Simulation summary

Calculations on BeMg3Hg3S7 (R3m) with DFT-LDA yield an atomic volume of 22.0 Å³ per atom.
Measurements on unstrained ScNbO4 (monoclinic wolframite-type, P2/c) find a band gap of 4.8 eV (powder, UV-vis diffuse reflectance). Calculations on ScNbO4 (P21) (on the lattice of YNbO4) with GGA-PBE yield a calculated lowest direct bandgap of 2.872 eV.
Calculations on GeSi4 (No. 160) (+2% uniaxial strain along [0001]) with GGA-PBE yield a ΔE vs. the undeformed cell of 4.259 meV per atom and a σ_uniaxial (tensile > 0) of 3.274 GPa.
Calculations on RuRh (R-3m) with GGA-PBEsol yield a unit-cell parameter a of 2.662 Å, a c-axis length of 13.11 Å, a crystal density of 12.63 g/cm^3, a nearest-neighbor distance averaged over all atoms of 2.662 Å and a shortest distance between rhodium and a neighbouring atom of 2.662 Å.
With r2SCAN meta-GGA, we obtain for Al2MnAg (No. 123) an average DOS within approximately ±0.2 eV of the Fermi level of 0.363 states/eV per atom, a mean Fermi velocity ⟨vF⟩ of 5.858 10⁵ m/s, a spin polarisation near the Fermi level of -0.55 % and a largest atomic spin magnetic moment of 2.899 μ_B.
Calculations on WReO6 (P4/mbm) with GGA-PBEsol yield a formation energy per atom of -1.92 eV per atom.
Experimentally, Ni (Fm-3m) has a bulk modulus of 186 GPa. Calculations on Ni (Fm-3m) with GGA-PBEsol yield a compression modulus of 227 GPa.
Calculations on Pb3Sn2ZnSe6 (No. 99) with r2SCAN meta-GGA (remark: doubtful: the gap is so narrow that the bands may be inverted) yield a hole eff. mass (directional harmonic avg.) of 0.125 m₀.